Calculated properties

Task: estimate the DFT-PBEsol result for B2C2CoSc3 (Imm2) (biaxial ε∥ = +0.5%, (010) plane).
Answer: longest distance from Co to its first shell of neighbours 2.071 Å and strain normal to the (010) plane -0.498 %

Q: What does PET-OMat-S (machine-learned potential) give for magnesium tantalum niobium oxide (MgTaNbO6) (P-421m)?
A: The volume is 11.8 Å³ per atom.

Q: What does DFT (r2SCAN) give for monoclinic potassium hexachlorostannate (biaxial ε∥ = +1.6%, (010) plane)?
A: The lattice constant a is 7.179 Å, the lattice constant b is 7.074 Å, the lattice constant c is 12.39 Å, the density is 2.636 g/cm³, the mean distance to the nearest neighbour is 2.618 Å and the shortest distance from Sn to its first shell of neighbours is 2.449 Å.
In experiments on K2SnCl6 (P21/c), a = 6.983, b = 7.012 Å (40 K, neutron powder diffraction, on the paper's own axes). In experiments on unstrained K2SnCl6 (cubic, Fm-3m), the density is 2.71 g/cm³.

Q: What does DFT (LDA) give for scandium aluminum phosphide (Sc2AlP3) (P-6m2) (pressure: 10 GPa)?
A: The density of states within about 0.2 eV of the Fermi level is 0.196 states/eV per atom.

Task: estimate the DFT (r2SCAN) result for ZrTiSi2 (Pmmm) (remark: doubtful: it includes the strain energy of another functional's geometry).
Answer: formation energy -0.50 eV per atom

Q: What does PET-MAD-S 1.6+D3(BJ) (machine-learned potential) give for AuK5PSb (P63mc) (remark: without LO-TO splitting)?
A: The highest zone-center phonon is 339 cm⁻¹.

Task: estimate the HSE06@PBE result for ordered SnGe1.5Si0.5N4 (C2/m) (+1.6% [100] uniaxial strain).
Answer: calculated band gap 2.12 eV

Q: What does DFT-PBEsol give for Ga3PSb2 (I-4m2)?
A: The density is 5.248 g/cm³, the mean distance to the nearest neighbour is 2.522 Å, the lattice constant a is 4.161 Å, the lattice constant c is 17.68 Å and the mean distance from the P site to its 4 nearest neighbours is 2.438 Å.

Task: estimate the DFT-PBE result for rubidium magnesium fluoride (RbMgF3) (Pm-3m) (remark: doubtful).
Answer: hole mass (harmonic mean over directions) 2.382 m_e

Task: estimate the MACE-MPA-0 (machine-learned potential) result for C2SiZr (R3m).
Answer: formation energy 0.14 eV per atom

Task: estimate the HSE06@PBE result for indium gallium phosphide (In5GaP6) (P31m).
Answer: calculated band gap 1.24 eV

Q: What does PW91 give for zirconium niobium carbide (Zr3NbC4) (R-3m) (remark: doubtful: it includes the strain energy of another functional's geometry)?
A: The formation energy is -0.88 eV per atom.